Simulation summary

We ran DFT-HSE06 on LiEr2NS2 in No. 164 (remark: 4f levels left out) and found that its theoretical minimum direct energy gap is 2.75 eV.
We ran a fit to the RPA's screening (on r²SCAN's bands) on ZnSe in P-3m1 and found that its screening parameter μ is 1.23 Å⁻¹.
We ran DFT-r2SCAN on NdRhSn2 in Cmcm and found that its D_calc is 8.78 g/cm^3, its energy above the convex hull of competing phases is 15 meV atom⁻¹ and its density of states at the Fermi energy is 0.36 per eV per atom.
When CaMg2F6 in No. 162 is calculated with DFT-r2SCAN, the magnetization M is 0.00 μB per atom.
When the (112) surface of LaPtSi in I41md is calculated with DFT-r2SCAN, the E_surf is 1.11 J m⁻².
As measured, PbSe (Fm-3m) has a volume of 28.71 Å³/atom (diffraction). We ran r²SCAN+rVV10 on PbSe (lead(II) selenide) in No. 63 and found that its cell volume per atom is 28.4 Å³ per atom.
When Ca–P in 8 nm of Ga19In17N36 is calculated with HSE06 multiphonon and radiative capture coefficients in Shockley-Read-Hall statistics, the common logarithm of the Shockley–Read–Hall recombination lifetime is -8.58 s.
We ran DFT-PBE on the (110) B2 ScRh surface in No. 221 and found that its E_surf is 1.64 J m⁻².
When AcCuSe2 in No. 14 is calculated with DFT-HSE06, the theoretical Eg is 1.91 eV.
When GaAs–AlAs alloy (40% AlAs) doped with Mg to 10^18.2 cm⁻³, grown at 500 °C, anion share 0.85 and a hydrogen partial pressure of 10^−1 bar, with a post-growth anneal at 400 °C is calculated with HSE (33% exact exchange) with PBEsol spin-orbit shift, the acceptor ionization energy is 0.0418 eV.
When BaNbF6 in No. 166 is calculated with DFT-r2SCAN, the cell volume per atom is 15.2 Å³ per atom.
We ran r²SCAN+rVV10 on Ba2ZnTeO6 in No. 225 and found that its cell volume per atom is 13.4 Å³ per atom.
When K4ZnO3 in Cc is calculated with DFT-r2SCAN, the magnetization M is 0.00 μB per atom.
When the ZrN gate on 2.3-nm-thick HfO2 and 0.7-nm-thick SiO2 with 3 oxygen-plane and 4 contact-plane vacancies, a capping plane containing 2 Al and 1 Zr, and a second plane containing 3 O is calculated with our DFT code (LDA), the threshold voltage (Vt) is 0.0989 V, the log₁₀(J_gate) is -5.19 A/cm², the effective work function is 4.31 eV and the work of separation is 6.33 J m⁻².
We ran DFT-r2SCAN on La(OH)2Cl in P21/m and found that its D_calc is 4.30 g/cm^3, its energy above the convex hull of competing phases is -43 meV atom⁻¹ and its E_coh is 4.92 eV atom⁻¹.
When Bi4Si3O12 (bismuth orthosilicate) in No. 220 is calculated with G0W0@r²SCAN (with r²SCAN's spin-orbit coupling added), the theoretical G0W0+SOC direct band gap is 5.62 eV and the smallest vertical gap minus band gap by single-shot GW including spin-orbit effects is 0.07 eV.
We ran DFT-PBEsol on ScRhIrSi2 in No. 129 and found that its heat of formation is -1.04 eV atom⁻¹.
We ran DFT-PBE on the (001) CsRh2BiSb surface in No. 107 (alternative termination) and found that its E_surf is 0.27 J m⁻².
We ran DFT-r2SCAN on rhombohedral cesium lead trifluoride and found that its theoretical Eg is 4.09 eV.
When the oxygen-bridged dimer H2N–Si–O–Si(CH2)(O)–F at an applied strain of +0.5% is calculated with VASP (PBE, half hole), the O 1s CLS is -0.35 eV and the Si 2p binding energy shift of the right atom is 3.07 eV.
We ran r²SCAN+rVV10 on Ta7Mo2Sn in P4/nmm and found that its D_calc is 14.72 g/cm^3, its E_coh is 7.43 eV atom⁻¹ and its density of states at the Fermi energy is 0.89 per eV per atom.
In the lab, Ca2AsI (R-3m) shows a volume of 31.10 Å³/atom (diffraction). We ran r²SCAN+rVV10 on Ca2AsI in No. 166 and found that its cell volume per atom is 30.4 Å³ per atom.
When PtGa3 in No. 63 is calculated with DFT-r2SCAN, the magnetization M is 0.00 μB per atom.
We ran DFT-r2SCAN on Cs2SnF6 (cesium hexafluorostannate(IV)) in No. 164 and found that its D_calc is 4.78 g/cm^3, its energy above the convex hull of competing phases is -66 meV atom⁻¹ and its E_coh is 4.12 eV atom⁻¹.